* TiTaFe4Al2H [Pmmm]: r2SCAN formation energy per atom -0.24 eV per atom
* Ba3Lu2WO9 [No. 164]: r2SCAN bulk modulus B0 138 GPa
* Ni5Pt3(114) slab [No. 71]: r2SCAN surface energy σ 1.82 J m⁻²
* BaLuCuSe3 [No. 63]: HSE06 calculated electronic band gap 1.78 eV
* LiRh3Cu4In8 [No. 221]: r2SCAN G 29 GPa, Young's modulus (Y) 79 GPa
* AgMgZnAlTe4 [No. 82]: r2SCAN G 18 GPa, Young's modulus (Y) 47 GPa
* BaAl2O4 [P-31m]: r²SCANh calculated Eg (direct) 5.99 eV, mass per unit volume 4.21 g/cm^3, formation energy with respect to competing phases 10 meV/atom [observed: BaAl2O4 (P63): band gap 5.8 eV (approximate), density 3.99 g/cm³]
* aluminum arsenide: derived from a search for surface states (r²SCAN+rVV10) surface-to-bulk band gap ratio (semilocal DFT) 73 %
* Pd8Zn3Al4Ge [No. 221]: r2SCAN magnetic moment 0.00 μB/atom
* ordered In0.2Al0.8Sb [No. 44]: HSE06 with spin-orbit coupling offset of the lowest direct bandgap above the fundamental bandgap (HSE06 hybrid functional with spin–orbit interaction) 0.21 eV, HSE06 band gap reduction due to spin-orbit coupling 0.20 eV
* Zn2InO2(BO3) [No. 55]: r2SCAN bulk modulus B0 159 GPa
* Ti9Si12Se2S [No. 22]: r2SCAN mass per unit volume 4.43 g/cm^3, formation energy with respect to competing phases 27 meV/atom, cohesive energy 5.18 eV per atom, D(EF) 0.30 per eV per atom
* KPt4 [No. 166]: r2SCAN formation energy per atom -0.15 eV per atom
* BaInO3 [No. 221]: r2SCAN cell volume per atom 15.2 Å³/atom
* W3Te3Se2S [Pnnm]: r²SCAN+rVV10 magnetic moment 0.00 μB/atom
* Ba4As2Se [No. 122]: r2SCAN formation energy per atom -1.67 eV per atom
* Bi2OS2 [No. 129]: rev-vdW-DF2 interlayer sliding barrier 15.99 meV/Å², interlayer sliding barrier (at the harder gap if there are two) 15.99 meV/Å²
* Ta5W17GaTe [No. 107]: r2SCAN cell volume per atom 16.9 Å³/atom
* Al4V2O9(01-12) slab [No. 165]: r2SCAN ionisation energy 4.24 eV
* Zr2GeSeS4(10-1) slab [No. 11]: r2SCAN surface energy σ 0.05 J m⁻²
* YIr2O6 [No. 162]: PET-OMat corrected by r²SCAN, by classical dynamics (remark: an upper limit) base-10 logarithm of the oxygen tracer diffusivity D* (or its upper bound) at 1200 K and 2% vacancies on the O sublattice, by MD using a DFT-corrected machine-learning potential -9.44 cm²/s, logarithm of the oxygen ion conductivity (or its upper limit) at 1200 K with 2% vacancies on the oxygen sublattice -3.84 log₁₀ of S/cm
* ScCo2Ge [Fm-3m]: r2SCAN maximum local magnetic moment 1.16 μB, magnetization 0.00 T, magnitude of the spin polarization at the Fermi level 0.00 %, energy change from FM to the most stable non-FM ordering -34 meV per magnetic atom
* HgCdZn2Te4 [No. 82]: evGW0 calculated electronic band gap 1.66 eV
* β′-arsenic tritelluride [No. 11]: r²SCAN+rVV10 bulk modulus B0 25 GPa [observed: As2Te3 (C2/m): bulk modulus 24 GPa (powder, high-pressure X-ray diffraction)]